Calculated properties

crystal	space group	case	functional	remark	result	experiment
BeBrCl	Pbam	[001] axis strained uniaxially by -2%	PBE+D3(BJ)	without LO-TO splitting	highest-frequency Γ mode without LO–TO splitting 661 cm^-1	-
CuCrO2	C2/m	-	GGA-PBEsol	-	me* 0.89 m_e	-
ordered Ta0.5Nb0.5C	Cm	[001] axis strained uniaxially by +1%	PET-OMat-S (machine-learned potential)	-	volume 11.4 Å^3/atom	-
TiHfCN	P4/mmm	-	GGA-PBEsol	-	c13 106.1 GPa; c33 655.3 GPa; c44 186.5 GPa; Poisson's ratio (Voigt–Reuss–Hill average) 0.195; polycrystalline longitudinal sound velocity 7.459 km s⁻¹; polycrystalline shear wave velocity 4.590 km s⁻¹	TiHfCN (alloy, Fm-3m): Poisson's ratio 0.21 (sound velocity)
InGaSe2	-	sheet, +1% biaxial strain in its plane	GGA-PBEsol	-	mean NN distance 2.521 Å; thickness excluding van der Waals radii 5.247 Å; smallest first-neighbour distance of gallium 2.475 Å; d_max from Ga to its first coordination shell 2.500 Å	-
Mo4S3Se2Te3	Pm	+2% biaxial strain in the (001) plane	PBE+D3(BJ)	-	directional harmonic mean hole mass ⟨1/mh*⟩⁻¹ 1.014 m_e; energy difference ΔE with respect to the unstrained lattice 9.374 meV/atom; mean in-plane stress (negative in compression) 3.739 GPa	-
Au2TiMoO6	P4/mmm	-	GGA-PBE	without LO-TO splitting	highest-frequency Γ mode without LO–TO splitting 709 cm^-1	-
Ti3Mo3C4Si2	P3m1	-0.8% biaxial strain in the (0001) plane	PET-OMAD-S (machine-learned potential)	-	energy difference ΔE with respect to the unstrained lattice 1.345 meV/atom; mean in-plane stress (negative in compression) -2.346 GPa	-
monoclinic In2Ge2O7	-	[100] axis strained uniaxially by +0.8%	HSE06@PBE	-	theoretical direct band gap 3.475 eV	unstrained In2Ge2O7 (C2/m): band gap 4.43 eV
ordered NbAs0.5P0.5	Cc	+1.6% biaxial strain in (001), no Poisson relaxation	r²SCAN	-	mean NN distance 2.584 Å; smallest first-neighbour distance of niobium 2.565 Å; d_max from Nb to its first coordination shell 2.675 Å	-
ordered Sn0.25Si0.25Ge0.5	R3m	+1.6% biaxial strain in (0001), no Poisson relaxation	LDA	-	density of electronic states g(E) within roughly 0.2 eV on either side of the Fermi level 0.056 states/eV per atom; energy difference ΔE with respect to the unstrained lattice 5.794 meV/atom; mean in-plane stress (negative in compression) 2.452 GPa	-
In4SbBi3	Amm2	-	GGA-PBEsol	-	d_max from Sb to its first coordination shell 3.045 Å	-
ScGaAlInO6	R3	-	SevenNet-0+D3(BJ) (machine-learned potential)	-	volume 10.7 Å^3/atom	-
WTe2	-	two-dimensional crystal, uniaxial strain of +1.6% in the sheet plane, transverse to the shortest primitive vector	PW91	-	theoretical energy band gap 0.98 eV	-
WMoS3Te	P3m1	-	GW (G0W0 from LDA)	-	theoretical energy band gap 0.74 eV	-
HfSi2O6	C2/c	-	MACE-MPA-0 (machine-learned potential)	-	volume 13.0 Å^3/atom	-
FeCoPt2	P4/mmm	-	MACE-MPA-0 (machine-learned potential)	-	E − E(Cmmm) 7.52 meV/atom	-
Sn2Ge3Se3Te2	R3m	-1.2% uniaxial strain along [010]	GGA-PBEsol	-	c 51.90 Å; density ρ 6.220 g/cc; mean NN distance 2.806 Å; smallest first-neighbour distance of tin 2.836 Å; d_max from Sn to its first coordination shell 3.116 Å; avg. transverse strain εT 0.410 %	-
WMn3Zn4	P4/mmm	-	r²SCAN	-	net magnetic moment μ 1.31 μ_B/atom	-
Li4TaBiNb2O12	R3	[0001] axis strained uniaxially by +1.5%	optB88-vdW	-	directional harmonic mean hole mass ⟨1/mh*⟩⁻¹ 2.242 m_e	-
β-Si3N4	P63/m	-	PBE0@PBE	-	theoretical direct band gap 6.674 eV	Si3N4 (γ, spinel, Fd-3m): band gap 5.05 eV
TaWMo	Fmm2	ε_biax = -3% in the (001) plane	GGA-PBE	-	volume 16.1 Å^3/atom	-
Zr3HfO8	Amm2	+1.5% biaxial strain in the (001) plane	GGA-PBEsol	-	a 3.633 Å; unit-cell parameter b 7.264 Å; c 10.27 Å; density ρ 7.109 g/cc; mean NN distance 2.085 Å; smallest first-neighbour distance of oxygen 2.075 Å	-
Co6PtNi	P-6m2	[0001] axis strained uniaxially by +1.6%	LDA	-	density of electronic states g(E) within roughly 0.2 eV on either side of the Fermi level 0.742 states/eV per atom; spin polarization ratio near the Fermi energy -53.55 %; maximum local spin moment 1.691 μ_B	-
Pt6AgIn	P4/mmm	-	MACE-MPA-0 (machine-learned potential)	-	G_Hill 54.63 GPa; modulus of elasticity (Hill average) 149.0 GPa; c11 228.4 GPa; c12 155.7 GPa; c13 159.7 GPa; c33 227.7 GPa	-
TiO2	R32	fixed SnO2 cell	HSE	-	theoretical direct band gap 4.915 eV	unstrained TiO2 (anatase, I41/amd): smallest direct gap 3.5 eV
Sn2SSe2Te	-	two-dimensional crystal	LDA	doubtful	E_vac − EF 5.42 eV	-
Pt3Cu2Hg3	P4mm	-0.5% biaxial strain in the (001) plane	GGA-PBEsol	-	εzz (z normal to the (001) plane) 0.788 %	-
In2AlPAs2	Cm	at 8 GPa	GGA-PBE	-	directional harmonic mean hole mass ⟨1/mh*⟩⁻¹ 0.171 m_e	-
CoNi2Cu	P2/m	-	LAK	-	density of electronic states g(E) within roughly 0.2 eV on either side of the Fermi level 0.660 states/eV per atom; ⟨vF⟩ 3.847 10⁵ m/s; spin polarization ratio near the Fermi energy -59.29 %; maximum local spin moment 1.976 μ_B	-
MgMnF4	Cmmm	[010] axis strained uniaxially by +3%	HSE	-	maximum local spin moment 4.651 μ_B	-
Ca2ZrTiO6	Pmm2	-	GGA-PBE	-	volume 13.8 Å^3/atom	-